DFT results

Q: What does r²SCAN give for ScIn₂(BO₃)₃ [C2/c]?
A: The density is 4.84 g/cm3, the signed distance to the hull of all other phases (positive above) is -1 meV atom⁻¹ and the cohesive energy is 6.12 eV per atom.

Task: estimate the HSE result for zinc-blende lanthanum nitride.
Answer: calculated electronic band gap 2.17 eV

Task: estimate the r²SCAN result for antiperovskite Ni₃CuN.
Answer: E_f -0.02 eV per atom

Task: estimate the r²SCAN+rVV10 result for BaO₃ [P4̄2₁m].
Answer: volume per atom 14.3 Å3/atom

Q: What does r²SCAN+rVV10 give for the (101) surface of Ru2ZnSn [P4/mmm]?
A: The surface energy γ is 1.97 J/m2.

Q: What does r²SCAN+rVV10 give for ScZrGe₂ [Amm2]?
A: The volume per atom is 18.7 Å3/atom.

Task: estimate the HSE result for monoclinic germanium dioxide.
Answer: calculated direct gap Eg^dir 4.15 eV, calculated Eg (with SOC) 4.15 eV, density 6.33 g/cm3 and signed distance to the hull of all other phases (positive above) 31 meV atom⁻¹
Measurements on GeO2 (rutile, P42/mnm) find a band gap of 4.6 eV, a band gap of 4.68 eV (10 K, optical absorption) and a density of 6.26 g/cm³ (X-ray).

Q: What does RPBE give for the (11-20) surface of Ni3GaSb [P-6m2]?
A: The *COOH adsorption energy ΔE from RPBE is -0.39 eV, the *HCOO adsorption energy ΔE from RPBE is -0.80 eV and the E_ads(COOH) − E_ads(HCOO) (RPBE) is 0.41 eV.